Simulation summary

[r2SCAN meta-GGA] Zn2Hg4Se5Te (P3m1), +1% (10-10) biaxial strain: volume = 28.4 Å³/atom
[r2SCAN meta-GGA] 8H-silicon carbide (P6_3mc), P = 2 GPa: volume = 10.2 Å³/atom [experimental value: SiC (8-layer polytype, P63mc) at ambient pressure: volume = 10.34 Å³/atom (diffraction)]
[DFT (PBEsol)] B2NP (P-4m2), P = 4 GPa: volume = 8.5 Å³/atom
[HSE06+D3(BJ)] Zr2SiAsTe2 (P-4m2), +1.5% biaxial strain in the (001) plane (remark: doubtful: it relaxed to a cell whose proportions differ from the given one's by over 8%): volume = 20.9 Å³/atom
[DFT (PBEsol)] TiW (Fd-3m): volume = 15.7 Å³/atom
[rev-vdW-DF2] Mn2Ge (P63/mmc), +1% biaxial strain in the (0001) plane: volume = 12.7 Å³/atom
[r2SCAN meta-GGA] Ta3Te (Pm-3n): volume = 18.4 Å³/atom
[N12] ordered LaP0.25As0.25Sb0.5 (P2/m): volume = 30.3 Å³/atom
[PET-OMAD-S (machine-learned potential)] Rb2TiBrCl5 (I4mm): volume = 27.8 Å³/atom
[optB88-vdW] VWP2 (Imm2): volume = 14.1 Å³/atom
[mBEEF] TaFe2Ni (P4/mmm), P = 2.5 GPa: volume = 12.0 Å³/atom
[r2SCAN+rVV10] ZrSn2S2Se4 (C2/m): volume = 25.3 Å³/atom
[HSE06 hybrid DFT] MgHfF6 (R-3): volume = 15.9 Å³/atom
[r2SCAN meta-GGA] ordered Mg0.5Zn0.5O (P6_3mc), P = 9 GPa: volume = 11.2 Å³/atom
[DFT-LDA] Sn3Ge8C (P3m1): volume = 22.7 Å³/atom
[rSCAN] Rh5Pd (P4/mmm): volume = 13.9 Å³/atom
[MS-PBEl] CaMgIn (P4/nmm): volume = 28.8 Å³/atom
[PET-OMat-S (machine-learned potential)] NaAg3Li2Sb2 (P3m1): volume = 21.5 Å³/atom
[MS1] TiNbAl2 (P4/mmm): volume = 16.4 Å³/atom
[PBEsol+D3(BJ)] CsBe4P2As (P4/mmm): volume = 16.5 Å³/atom
[r2SCAN meta-GGA] chalcopyrite silver gallium selenide, P = 3 GPa: volume = 23.7 Å³/atom [experimental value: AgGaSe2 (I-42d) at ambient pressure: volume = 24.42 Å³/atom (diffraction)]
[DFT (PBEsol)] TiV3 (P4/nmm): volume = 13.9 Å³/atom
[r2SCAN meta-GGA] MgPbSeS (P1): volume = 26.5 Å³/atom
[DFT (PBEsol)] RaAu2Br6 (Immm): volume = 30.9 Å³/atom
[r2SCAN+SOC] epsilon-Cu3Sn (Pmmn), -0.8% (001) biaxial strain: volume = 14.0 Å³/atom [experimental value: unstrained Cu3Sn (Pmmn): volume = 14.05 Å³/atom (diffraction)]
[MS0] magnesium metasilicate post-perovskite: volume = 8.1 Å³/atom [experimental value: MgSiO3 (Pbca): volume = 10.43 Å³/atom (diffraction)]
[r2SCAN meta-GGA] Lu3ScS3O4 (Amm2): volume = 15.4 Å³/atom
[HISS] Hf3WN4 (Cmmm): volume = 11.1 Å³/atom
[DFT-LDA] CsRbHCl (R3m): volume = 31.2 Å³/atom
[r2SCAN+SOC] Ti5Ir (Cmmm): volume = 16.0 Å³/atom
[r2SCAN meta-GGA] SrTl2P2 (P6_3/mmc): volume = 27.9 Å³/atom
[HSE06 hybrid DFT] CaAu2Si2 (I4/mmm): volume = 18.9 Å³/atom [experimental value: volume = 18.70 Å³/atom (diffraction)]